PET-OMAD-S (machine-learned potential) run on Be3Ba3As2PH3 (space group R3), +2.4% biaxial strain in the (10-10) plane finished: cell volume per atom = 18 Å³/atom
DFT-HSE06 run on PtNb2W (space group Amm2), on the lattice of WMo2Pt finished: computed VBM–CBM gap = 0.0 eV
PET-OMat-S (machine-learned potential) run on Sn5CuSb4 (space group I4/mmm) finished: stiffness matrix element C44 = 6.13 GPa, polycrystalline Poisson's ratio ν (Hill average) = 0.358
DFT-r2SCAN run on Cd2InSbO6 (space group R3), +1.5% uniaxial strain along [0001] finished: computed lowest direct band-gap energy E_dir = 1.326 eV
DFT-r2SCAN run on PdCuMg4Ge2 (space group P-6m2), +1% uniaxial strain along [1-100] finished: cell volume per atom = 18 Å³/atom
DFT-HSE06 run on Zr2Pt2GaBi (space group I-42d), +2% biaxial strain in the (110) plane, other dimensions held finished: computed lowest direct band-gap energy E_dir = 1.123 eV, orientationally averaged effective hole mass (harmonic average) = 0.396 m0, E_strained − E_unstrained = 16.09 meV per atom, average of the two in-plane principal stresses (tension taken as positive) = 5.795 GPa
DFT-r2SCAN run on GaLaN2 (space group P3121), -3.6% uniaxial strain along [0001], other dimensions held finished: average electron effective mass = 1.16 m0
SevenNet-l3i5 (machine-learned potential) run on Al6RuRh5 (space group Cmmm) finished: enthalpy of formation = -1.1 eV/atom
DFT-PBEsol run on Pd6Ta7 (space group R-3m) finished: electronic density of states near the Fermi level (within about 0.4 eV) = 0.877 states/eV per atom
DFT-r2SCAN run on SnLi10P2S12 (space group P42mc) finished: cell volume per atom = 20 Å³/atom
MACE-MPA-0 (machine-learned potential) run on ordered CoVSe1.5S1.5 (space group Pm) finished: enthalpy of formation = -0.6 eV/atom
DFT (LDA) run on Cu2HgHfS3Se (space group Cm) (remark: doubtful: it includes the strain energy of another functional's geometry) finished: enthalpy of formation = -0.7 eV/atom
HISS+SOC run on TiPt3Au2 (space group Cmmm) finished: cell volume per atom = 16 Å³/atom
DFT (LDA) run on CdI2-type germanium disulfide finished: cell volume per atom = 19 Å³/atom; vs expt.: GeS2 (I-42d): volume 22.88 Å³/atom (diffraction)
rVV10 run on magnesium molybdate (space group C2/c) finished: VRH shear modulus G = 40.66 GPa, Hill Young's modulus EH = 99.21 GPa, polycrystalline Poisson's ratio ν (Hill average) = 0.220
M06-HF run on Cu2ZnSnS4 (space group Pmn21), +2.4% biaxial strain in the (010) plane finished: computed lowest direct band-gap energy E_dir = 7.114 eV
r2SCAN+D3(BJ) run on CH3N3O2Se (space group P-1), -0.8% biaxial strain in the (010) plane (remark: doubtful) finished: orientationally averaged effective hole mass (harmonic average) = 3.655 m0
DFT (LDA) run on Ni6VNb (space group P-6m2) (remark: doubtful: it includes the strain energy of another functional's geometry) finished: enthalpy of formation = -0.3 eV/atom
PET-OMat-S (machine-learned potential) run on Pb3Cu2Se3Te2 (space group R-3m) finished: wavenumber of the lowest-lying optical phonon at the Brillouin zone centre (negative if imaginary) = -73.55 1/cm
MACE-MPA-0 (machine-learned potential) run on Ti2HfC2 (space group P63/mmc) finished: cell volume per atom = 14 Å³/atom
OFR2 run on Fe5Si (space group C2/m), no spin finished: electronic density of states near the Fermi level (within about 0.2 eV) = 1.546 states/eV per atom, ΔE relative to the FM-initialized calculation = 291.6 meV per Fe atom
DD-r2SCANH run on CsLaZnF6 (space group P312) finished: computed lowest direct band-gap energy E_dir = 10.96 eV
GFN1-xTB (tight binding) run on ordered Ga0.6Al0.4P0.6As0.4 (space group R3m) finished: cell volume per atom = 22 Å³/atom
DFT-PBEsol run on Co2BaGe (space group P63/mmc), at 6 GPa finished: electronic density of states near the Fermi level (within about 0.2 eV) = 1.239 states/eV per atom, spin polarization P close to the Fermi level = -57.73 %, highest spin moment of any atom = 0.641 μ_B, magnetocrystalline anisotropy energy (MAE, easy axis positive) = -0.068 meV per atom, Ku = -0.583 MJ/m³, local orbital moment on the most magnetic species = 0.028 μ_B